First-principles data

We ran LDA on AsB3P2 (I-4m2) and found that its mean atomic volume is 12 Å³/atom. When ordered CdS0.5Se0.5 (P3m1) ((0001) biaxial strain, ε = +1.5%) is calculated with PBEsol, the mean atomic volume is 27 Å³/atom. We ran GFN1-xTB (tight binding) on NV2 (R-3m) and found that its mean atomic volume is 10 Å³/atom. We ran LDA on NaS2Sm (R-3m) and found that its mean atomic volume is 22 Å³/atom. We ran PET-MAD-S 1.6 (machine-learned potential) on AlGa3In2N6 (P3m1) ((11-20) biaxial strain, ε = -0.8%) and found that its mean atomic volume is 12 Å³/atom. We ran PBEsol on rock-salt InP and found that its mean atomic volume is 20 Å³/atom. In the lab, InP (F-43m) shows a volume of 25.27 Å³/atom (diffraction). When MgCdS2 (P3m1) (+4.5% uniaxial strain along [11-20]) is calculated with BLYP, the mean atomic volume is 26 Å³/atom. When Co (Fm-3m) (-1.2% biaxial strain in the (001) plane) is calculated with PET-OMat-S (machine-learned potential), the mean atomic volume is 11 Å³/atom. When unstrained Co (Fm-3m) is measured, the volume is 11.17 Å³/atom (diffraction). When Bi2Ge2Te5 (Cm) is calculated with PBE, the mean atomic volume is 34 Å³/atom. When MoO9Te2 (P4/mmm) is calculated with PET-MAD-S 1.6 (machine-learned potential), the mean atomic volume is 14 Å³/atom. We ran SevenNet-0 (machine-learned potential) on ordered W0.6Mo0.4Si2 (C2/m) (ε_[010] = +1%, uniaxial) and found that its mean atomic volume is 14 Å³/atom. We ran PBE on CoNiSi2 (P2_1) (ε_[001] = +2%, uniaxial) and found that its mean atomic volume is 11 Å³/atom. We ran PBEsol on ordered TaSe0.5S0.5 (P-6m2) and found that its mean atomic volume is 16 Å³/atom. When 3R-GaSe is calculated with LDA, the mean atomic volume is 24 Å³/atom. In experiments on GaSe (P63/mmc), the volume is 24.13 Å³/atom (diffraction). We ran PBE on ordered Ta0.5Nb0.5P (P-6) and found that its mean atomic volume is 18 Å³/atom. When Ca4SbAs (I4mm) is calculated with PBE+D3, the mean atomic volume is 29 Å³/atom. We ran PBEsol on KO6ScTi2 (Amm2) and found that its mean atomic volume is 12 Å³/atom. We ran r2SCAN on B2 MgY (Pm-3m) and found that its mean atomic volume is 28 Å³/atom. When it is measured, the volume is 27.20 Å³/atom (diffraction). We ran GFN1-xTB (tight binding) on ordered InP0.5As0.25Sb0.25 (P-42m) and found that its mean atomic volume is 29 Å³/atom. We ran r2SCAN on ordered Ga0.25Al0.75Sb (Cc) and found that its mean atomic volume is 29 Å³/atom. When NbWV2S8 (P-6m2) (spins ferromagnetic) is calculated with PBE+D3(BJ), the mean atomic volume is 17 Å³/atom. We ran PBEsol on Mg2CdFeO4 (P4/mmm) (at 5 GPa) and found that its mean atomic volume is 11 Å³/atom. When cubic perovskite BaO3Ti (ε_[111] = +1%, uniaxial) is calculated with PET-MAD-S 1.6 (machine-learned potential), the mean atomic volume is 13 Å³/atom. In experiments on unstrained BaO3Ti (Pm-3m), the volume is 12.87 Å³/atom (diffraction). We ran MACE-MPA-0 (machine-learned potential) on ordered Zr0.25Hf0.75Si (Cmc2_1) (Cmc21 chemical order, 50% hetero-pairs) and found that its mean atomic volume is 17 Å³/atom.